{"formula": "Ba2Mg3Ga", "sg": "R-3m", "xc": "GGA-PBEsol", "V/N [Å3/atom]": 29.7}
{"formula": "zinc-blende cobalt mononitride", "case": "-3% axial strain in the [110] direction", "xc": "r²SCAN", "remark": "without LO-TO splitting", "highest-frequency Γ mode without LO–TO splitting [cm^-1]": 654}
{"formula": "orthorhombic TlOCl (thallium(III) oxychloride)", "sg": "Pmmn, No. 59", "xc": "r2SCAN+rVV10", "V/N [Å3/atom]": 20.9}
{"formula": "tetragonal LiNiBr4", "sg": "I-4, No. 82", "xc": "GGA-PBEsol", "remark": "not the ground state", "incompressibility [GPa]": 7}
{"formula": "AuCu2SbS4", "sg": "I-42m", "case": "+2% uniaxial strain along [001]", "xc": "MGGAC", "density of states within about 0.2 eV of the Fermi energy [states/eV per atom]": 0.046}
{"formula": "orthorhombic NaBeN", "sg": "Cmce, No. 64", "xc": "r²SCAN", "theoretical smallest direct gap [eV]": 1.841}
{"formula": "trigonal Hf2SiN4", "sg": "P-3m1, No. 164", "xc": "HISS", "theoretical smallest direct gap [eV]": 0.632}
{"formula": "Fe2GaGe", "sg": "Fm-3m", "xc": "PBEsol+SOC", "theoretical band gap E_g [eV]": 0.00}
{"formula": "rhombohedral SnSi3", "sg": "R-3m, No. 166", "case": "+1.5% (0001) biaxial strain", "xc": "GGA-PBEsol", "remark": "doubtful: the gap is so narrow that the bands may be crossed or inverted", "theoretical band gap E_g [eV]": 0.08}
{"formula": "cubic TiNbZn4", "sg": "F-43m, No. 216", "xc": "MACE-MPA-0 (machine-learned potential)", "speed of sound (longitudinal, polycrystalline) [km s⁻¹]": 5.550, "speed of sound (shear waves, polycrystal) [km s⁻¹]": 3.035, "Debye temperature from elastic constants [K]": 406.3}
{"formula": "trigonal Mg3Hg5S5Te3", "sg": "P3m1, No. 156", "xc": "M06-2X", "theoretical smallest direct gap [eV]": 2.002}
{"formula": "tetragonal Cd4MgS5", "sg": "I-4m2, No. 119", "xc": "PET-OMAD-S (machine-learned potential)", "V/N [Å3/atom]": 24.3}
{"formula": "reidite (ZrSiO4)", "sg": "I41/a", "xc": "HSE", "cell length a [Å]": 4.728, "c [Å]": 10.49, "ρ [g cm⁻³]": 5.191, "average nearest-neighbor distance ⟨d_NN⟩ [Å]": 1.730, "min. Si–1NN distance [Å]": 1.648, "longest center-to-vertex distance in the Si coordination polyhedron [Å]": 1.648, "experiment": "a = 4.73, c = 10.48 Å (scheelite-type, high-pressure phase), density 5.16 g/cm³ (reidite, scheelite type)"}
{"formula": "monoclinic Ba2Ca2SiGeTe8", "sg": "Pm, No. 6", "xc": "r²SCAN", "remark": "without LO-TO splitting", "highest-frequency Γ mode without LO–TO splitting [cm^-1]": 371}
{"formula": "orthorhombic Ti6Nb3NiPd2", "sg": "Cmmm, No. 65", "xc": "OFR2", "density of states within about 0.4 eV of the Fermi energy [states/eV per atom]": 1.028}
{"formula": "tetragonal AuAlSiSe4", "sg": "I-4, No. 82", "xc": "HSE", "wavenumber of the lowest-lying optical phonon at the Brillouin zone centre (negative if imaginary) [cm^-1]": 34.45}
{"formula": "half-Heusler VCoSb", "case": "pressure: 2.5 GPa", "xc": "GGA-PBEsol", "magnetization M [μB/atom]": 0.33, "experiment": "VCoSb (C1b, F-43m) at ambient pressure: saturation moment per atom 0.06 μB (annealed at 850 C, weak itinerant ferromagnet, static magnetization)"}
{"formula": "rhombohedral Lu2Ir3Ga", "sg": "R-3m, No. 166", "xc": "r²SCAN", "formation enthalpy [eV atom⁻¹]": -0.93}
{"formula": "antifluorite dimagnesium silicide", "case": "-2% (111) biaxial strain", "xc": "AM05", "V/N [Å3/atom]": 20.5, "experiment": "unstrained Mg2Si (Fm-3m): volume 21.34 Å³/atom (diffraction)"}
{"formula": "VIrCo", "sg": "P63/mmc", "case": "+0.75% biaxial strain in the (0001) plane", "xc": "MACE-MPA-0 (machine-learned potential)", "energy relative to the unstrained structure [meV per atom]": 2.313, "average in-plane normal stress (+ tensile, − compressive) [GPa]": 3.878}
{"formula": "orthorhombic Sc3AlN4", "sg": "Cmmm, No. 65", "case": "-1.5% (001) biaxial strain", "xc": "PET-OMat-S (machine-learned potential)", "energy relative to the unstrained structure [meV per atom]": 7.178, "average in-plane normal stress (+ tensile, − compressive) [GPa]": -7.191}
{"formula": "cubic CaMgAl2", "sg": "Fm-3m, No. 225", "xc": "SevenNet-l3i5 (machine-learned potential)", "speed of sound (longitudinal, polycrystalline) [km s⁻¹]": 5.567, "speed of sound (shear waves, polycrystal) [km s⁻¹]": 2.885, "Debye temperature from elastic constants [K]": 345.5}
{"formula": "tetragonal SrZrRh2", "sg": "P4/mmm, No. 123", "xc": "GGA-PBEsol", "elastic stiffness constant C13 [GPa]": 66.23, "elastic stiffness constant C33 [GPa]": 163.7, "elastic stiffness constant C44 [GPa]": 31.86, "Poisson's ratio ν_H in the Hill approximation": 0.330, "speed of sound (longitudinal, polycrystalline) [km s⁻¹]": 4.367, "speed of sound (shear waves, polycrystal) [km s⁻¹]": 2.200}
{"formula": "BaSrCaFeSe6", "sg": "F-43m", "xc": "HSE", "magnetization M [μB/atom]": 0.35}
{"formula": "Al2O3", "sg": "R3m", "case": "+2.4% biaxial strain in the (10-10) plane", "xc": "M06-SX", "theoretical band gap E_g [eV]": 6.42, "experiment": "unstrained Al2O3 (α, R-3c): band gap 8.8 eV (direct)"}
{"formula": "orthorhombic Er2Ni2Al", "sg": "Immm, No. 71", "xc": "WC", "density of states within about 0.2 eV of the Fermi energy [states/eV per atom]": 6.821, "DOS spin polarization near E_F [%]": -89.92, "largest local magnetic moment (spin contribution) [Bohr magnetons]": 2.477}
{"formula": "tetragonal Ca4BiSe2I", "sg": "I4/mmm, No. 139", "xc": "GGA-PBEsol", "formation enthalpy [eV atom⁻¹]": -1.57}
{"formula": "δ′-niobium(III) nitride", "sg": "P63/mmc, No. 194", "case": "pressure: 5 GPa", "xc": "r²SCAN", "remark": "without LO-TO splitting", "highest-frequency Γ mode without LO–TO splitting [cm^-1]": 680}
{"formula": "hexagonal Hf2ZnN", "sg": "P63/mmc, No. 194", "xc": "HSE", "theoretical band gap E_g [eV]": 0.00}
{"formula": "rhombohedral HgIn4P4Se", "sg": "R3m, No. 160", "xc": "GAM", "electron effective mass m* [mₑ]": 0.05}
{"formula": "cubic NiAgGaAl", "sg": "F-43m, No. 216", "xc": "r²SCAN", "electron-phonon resistivity at 300 K [micro-ohm cm]": 12.0}
{"formula": "monoclinic Sc2Si2Se7", "sg": "C2/m, No. 12", "xc": "AM05", "formation enthalpy [eV atom⁻¹]": -0.79}